rhombohedral Al$_3$Ga$_2$P$_3$Sb$_2$ [#160], using the Al$_3$Ga$_2$As$_3$Sb$_2$ cell parameters by PBE => mean nearest-neighbour distance 2.498 Å, mean P-site bond distance (CN = 4) 2.507 Å
antifluorite Mg2Sn [Fm-3m], on the lattice of Mg2Pb by r²SCAN+D3(BJ) => theoretical E$_g$^dir 1.972 eV; vs expt.: unstrained Mg2Sn (Fm-3m): smallest direct gap = 1.2 eV
willemite-II Si$_3$N$_4$ [#220] by LAK => theoretical E$_g$^dir 5.277 eV; vs expt.: Si3N4 (c (cubic), Fd-3m): band gap = 4.8 eV
orthorhombic HfZr$_5$Ti$_4$Si$_6$ [#38], +3% biaxial strain parallel to (001) by PBE => largest Si–ligand distance in the first coordination shell 3.208 Å, out-of-plane strain normal to (001) -1.562 %
trigonal ZnCd$_2$S$_2$Se [#156] by RPBE => theoretical E$_g$^dir 1.072 eV
trigonal RhCu [#156] by PBEsol => calculated density 10.92 g/cc, mean nearest-neighbour distance 2.564 Å, length of lattice vector a 2.633 Å, lattice parameter c 8.432 Å, mean Cu-site bond distance (CN = 12) 2.599 Å
Al2TeSe, sheet by LDA (remark: doubtful) => ionization potential 5.58 eV
tetragonal YCoPb$_5$ [#123] by PET-OMat-S (machine-learned potential) => ΔE$_f$ 0.00 eV/atom
scheelite SrWO$_4$ [#88], -1.5% biaxial strain parallel to (001) by WC => harmonic mean of the directional hole effective masses 2.337 m_0
tetragonal PbTiO$_2$Te [#107] by PBE+SOC => density of states within about 0.2 eV of the Fermi energy 0.300 states/eV per atom
monoclinic Hf$_3$Ti$_3$N$_4$O$_6$ [#8], +2.4% biaxial strain parallel to (001) by r²SCAN => largest Hf–ligand distance in the first coordination shell 2.202 Å, out-of-plane strain normal to (001) -1.473 %
rutile NiF$_2$, +1.6% uniaxial strain parallel to [110] by PBEsol => mean atomic volume 11.0 A^3/atom; vs expt.: unstrained NiF2 (P42/mnm): volume = 11.11 Å³/atom (diffraction)
tetragonal GaPO$_4$ [#82] by PBE+D3(BJ)-ATM => ΔE$_f$ -2.11 eV/atom; vs expt.: GaPO4 (trigonal, P3121): formation enthalpy = -1413 kJ/mol
monoclinic BaSn$_3$O$_4$ [#8] by rev-vdW-DF2 => mean atomic volume 18.5 A^3/atom
monoclinic TaNbN$_2$ [#6], -1% uniaxial strain parallel to [100] by r²SCAN => theoretical band-gap energy 0.00 eV
monoclinic AgCu$_3$Ni$_2$Sn$_2$ [#6], +1% biaxial strain parallel to (001) by PBEsol => largest Ni–ligand distance in the first coordination shell 2.901 Å, out-of-plane strain normal to (001) -1.044 %
tetragonal RuCoAl$_2$ [#123], -2.4% biaxial strain parallel to (001) by LDA => lowest zone-center optical phonon frequency (negative if imaginary) 190.4 1/cm
trigonal GeSi$_3$ [#156], +0.8% uniaxial strain parallel to [0001] by PBEsol => mean atomic volume 20.8 A^3/atom
rhombohedral Mg$_2$Zn$_3$O$_5$ [#160], under 4.5 GPa by LDA => average electron effective mass 0.24 m_0
BiSb$_3$Se$_2$Te$_4$, 2D slab, +1% uniaxial strain along the shortest lattice vector, other dimensions fixed by HSE06@PBE (remark: doubtful: the step to a band edge, which was taken from another method's bands, may not hold here) => ionization potential 5.28 eV
Al3PAs2 [P3m1] by PBE => calculated density 3.202 g/cc, mean nearest-neighbour distance 2.431 Å, length of lattice vector a 4.000 Å, lattice parameter c 9.798 Å, mean Al-site bond distance (CN = 4) 2.450 Å
Mo3CrN4 [C2/m], +1% uniaxial strain along [0001] by HSE06 => theoretical band-gap energy 0.00 eV
tetragonal Ru$_3$Co$_2$Ni [#123] by SevenNet-l3i5 (machine-learned potential) => ΔE$_f$ 0.17 eV/atom
trigonal NbMoN$_2$ [#164], +1.5% biaxial strain parallel to (0001) by PBEsol => mean atomic volume 10.3 A^3/atom